GaInB2P4 (Amm2)
functional: PBEsol
ΔE_f: -0.06 eV per atom

wolframite-type magnesium tungstate
functional: r2SCAN
remark: without LO-TO splitting
highest optical phonon frequency at Γ: 921 cm⁻¹
experimental value: highest zone-centre phonon = 916.8 cm⁻¹ (wolframite, single crystal, Raman scattering)

PtPbF6 (R-3)
functional: r2SCAN
remark: doubtful: two programs disagree under PBEsol
volume: 15.7 Å³ per atom

ZrAl2O5 (Cmcm)
functional: r2SCAN+D3(BJ)
softest optical mode frequency at q = 0 (negative if unstable): 14.73 cm⁻¹
mean high-frequency relative permittivity: 3.441
polarization-averaged long-wavelength refractive index: 1.855